DFT results

formula & space group & system & functional & calculated widest gap in the density of states around EF [eV] & calculated electronic gap between occupied and empty levels [eV] & experimental value \\
\hline
ordered Al1.5Ga0.5O3 & R3, rhombohedral & neutral aluminum-site vacancy (site 1 of 3), simulation box of 40 atoms & DFT-PBEsol & 4.423 & 0.000 & Al1.5Ga0.5O3 (alloy, R-3c): band gap 7.88 eV (film, XPS energy-loss onset) \\